[MACE-MPA-0 (machine-learned potential)] Sr₃O₂Se (I4/mmm) (remark: without LO-TO splitting): highest Γ-point phonon frequency = 341 cm⁻¹
[PBE+D3(BJ)] CdCaCl₄ (C2/m) (remark: without LO-TO splitting): highest Γ-point phonon frequency = 255 cm⁻¹
[GGA-PBEsol] delafossite InAgO₂ (R-3m), (10-10) biaxial strain, ε = -2.4% (remark: without LO-TO splitting): highest Γ-point phonon frequency = 639 cm⁻¹ [lab value: unstrained InAgO2 (3-layer polytype, R-3m): highest zone-centre phonon = 614 cm⁻¹ (powder, Raman)]
[PET-OMAD-S (machine-learned potential)] CdHgZnTe3 (P3m1) (remark: without LO-TO splitting): highest Γ-point phonon frequency = 179 cm⁻¹
[SevenNet-0 (machine-learned potential)] W₂ZrN₃ (I4/mmm) (remark: without LO-TO splitting): highest Γ-point phonon frequency = 639 cm⁻¹
[MACE-MPA-0+D3(BJ) (machine-learned potential)] TiMg₂GeO₆ (R3) (remark: without LO-TO splitting): highest Γ-point phonon frequency = 701 cm⁻¹
[GGA-PBEsol] RuPbO₃ (Pm-3m) (remark: without LO-TO splitting): highest Γ-point phonon frequency = 561 cm⁻¹
[PET-OMAD-S (machine-learned potential)] delta-WN, (0001) biaxial strain, ε = -0.75% (remark: without LO-TO splitting): highest Γ-point phonon frequency = 472 cm⁻¹
[PET-MAD-S 1.6 (machine-learned potential)] NbTiSi2 (P-6m2) (remark: without LO-TO splitting): highest Γ-point phonon frequency = 416 cm⁻¹
[GFN1-xTB (tight binding)] MoWS₂Se₂ (P3m1), (0001) biaxial strain, ε = -1% (remark: without LO-TO splitting): highest Γ-point phonon frequency = 424 cm⁻¹
[r²SCAN] D022 VAl3 (I4/mmm), +1.2% biaxial strain in the (001) plane (remark: without LO-TO splitting): highest Γ-point phonon frequency = 383 cm⁻¹
[PBE+D3(BJ)] 1T-PtSe₂, (0001) biaxial strain, ε = -3% (remark: without LO-TO splitting): highest Γ-point phonon frequency = 223 cm⁻¹